DFT results

When rhombohedral Ca2Cu3Si (R-3m) is calculated with DFT-PBEsol (remark: without LO-TO splitting), the maximum zone-center phonon frequency (no LO-TO splitting) is 263 1/cm.
We ran PET-OMat-S (machine-learned potential) on cubic Cu3S4Sb (P-43m) (-1.2% [111] uniaxial strain) (remark: without LO-TO splitting) and found that its maximum zone-center phonon frequency (no LO-TO splitting) is 292 1/cm. Experimentally, Cu3S4Sb (I-42m) has a highest zone-centre phonon of 344 cm⁻¹ (film, Raman).
When hexagonal NZr (P-62m) is calculated with DFT-PBEsol (remark: without LO-TO splitting), the maximum zone-center phonon frequency (no LO-TO splitting) is 676 1/cm.
When trigonal CN2O2Y2 (P-3m1) (ε_biax = -3% in the (0001) plane) is calculated with DFT-r2SCAN (remark: without LO-TO splitting), the maximum zone-center phonon frequency (no LO-TO splitting) is 2189 1/cm.
We ran SevenNet-l3i5+D3(BJ) (machine-learned potential) on tetragonal ordered Ba0.25Ca0.75Te (P4/mmm) (remark: without LO-TO splitting) and found that its maximum zone-center phonon frequency (no LO-TO splitting) is 193 1/cm.
When monoclinic Ag5Sn (C2) is calculated with PET-OMAD-S (machine-learned potential) (remark: without LO-TO splitting), the maximum zone-center phonon frequency (no LO-TO splitting) is 160 1/cm.
When tetragonal AgBeGeLiS4 (I-4) is calculated with DFT-r2SCAN (remark: without LO-TO splitting), the maximum zone-center phonon frequency (no LO-TO splitting) is 551 1/cm.
When monoclinic Br4Cs2I2Te (C2/m) is calculated with PET-OMAD-S+D3(BJ) (machine-learned potential) (remark: without LO-TO splitting), the maximum zone-center phonon frequency (no LO-TO splitting) is 198 1/cm.